Calculated properties

## Nb, (111) thin film, about 8 Å thick
r2SCAN results
electron work function: 3.72 eV

## trigonal ordered GaP0.5As0.5 (#156), Sn_P defect, 1 in 9
PBE0 results
computed largest spacing between adjacent energy levels near the Fermi level: 0.953 eV
computed gap between the highest occupied and lowest unoccupied levels: 0.652 eV
maximum local spin moment: 0.113 Bohr magnetons
lab value: undoped GaP0.5As0.5 (alloy, F-43m): band gap = 2.0 eV (300 K)

## monoclinic Bi3SbTe6 (#8), freestanding sheet, 1 layer
PBE+D3(BJ) results
mean distance to the closest neighbouring atom: 3.051 Å
out-of-plane distance between the outermost atoms: 7.554 Å
lattice parameter along the a axis: 4.311 Å
unit cell dimension b: 7.482 Å

## orthorhombic HfVO4 (010) (#65), 13.2 Å film
r2SCAN results
DOS near E_F (about ±0.2 eV): 0.154 states/eV per atom
DOS spin polarization near E_F: 100 %
maximum local spin moment: 0.883 Bohr magnetons

## D022 TiAl3 (100), 5.7 Å film
WC results
electron work function: 4.39 eV

## HfZrO4 (P-4m2), neutral O vacancy (next to 2 Zr), 24-atom cell, from the pure elements
LDA results
remark: doubtful: it includes the strain energy of another functional's geometry
formation energy E_f: 6.72 eV

## anatase HfO2 (110), 4.2 Å film
LDA results
ionization potential (IP): 5.70 eV

## monoclinic CoNi6 (100) (#12), 14.9 Å film
r2SCAN results
electron work function: 4.63 eV

## HfZr3 (P63/mmc), (0001) surface, 10.2 Å film
PBEsol results
specific surface energy: 1.83 J/m2

## orthorhombic ordered Ga0.2Al0.8Sb (100) (#44), 8.7 Å film
PBE+D3(BJ) results
remark: doubtful: it includes the strain energy of another functional's geometry
specific surface energy: 0.77 J/m2

## AlCu (P4/mmm)
WC results
DOS near E_F (about ±0.2 eV): 0.361 states/eV per atom

## cubic ordered BaZr0.5Ti0.5O3 (#225), Ti_Zr× defect, 40-atom cell
PBE results
average outward displacement of the defect's nearest neighbors: -0.073 Å
largest displacement of a host atom: 0.169 Å

## tetragonal TiC (#139)
PBEsol results
ρ_0 × λ (∥ c): 24.07 10⁻¹⁶ Ω m²

## trigonal CdZn2Te3 (#156), Au_Zn defect (site 1 of 2), 1 in 8
PBE results
substitution energy: 1.23 eV

## trigonal MgZn5Se3Te3 (#156), Se_i× defect, 36-atom cell, from the pure elements
r2SCAN results
remark: doubtful: it includes the strain energy of another functional's geometry
formation energy E_f: 1.17 eV

## tetragonal HfCoNiSi2 (#119)
PBE results
net magnetic moment μ: 0.15 Bohr magnetons per atom

## monoclinic ordered InAs0.25P0.25Sb0.5 (#6)
PBEsol results
crystallographic density D_x: 5.486 g/cm3
mean distance to the closest neighbouring atom: 2.645 Å
average nearest-neighbor distance around As (CN = 4): 2.681 Å
average nearest-neighbor distance around P (CN = 4): 2.607 Å

## Al4NAs2Sb (Pmm2)
TPSS results
DOS near E_F (about ±0.4 eV): 0.074 states/eV per atom

## trigonal ordered In0.5Al0.5As0.5Sb0.5 (11-20) (#156), 8.5 Å film
PBEsol results
E_vac − E_CBM: 3.96 eV

## rhombohedral ordered Mg0.8Cd0.2S (11-20) (#160), 6.1 Å film
MACE-MPA-0 (machine-learned potential) results
specific surface energy: 0.55 J/m2

## trigonal TaGeSi (0001) (#153), 11.1 Å film
PBE results
remark: doubtful: it includes the strain energy of another functional's geometry
specific surface energy: 1.97 J/m2

## trigonal SiC (#156), P_C defect (site 1 of 5), 1 in 20
LDA results
remark: doubtful
net spin magnetization integrated over the cell: 0.000 Bohr magnetons
maximum local spin moment: 0.000 Bohr magnetons

## gamma-HMnO2, V_O× defect (4-fold site), 32-atom cell, from the pure elements
PBEsol results
formation energy E_f: 4.04 eV

## GeS, sheet
MS2 results
ionization potential (IP): 5.18 eV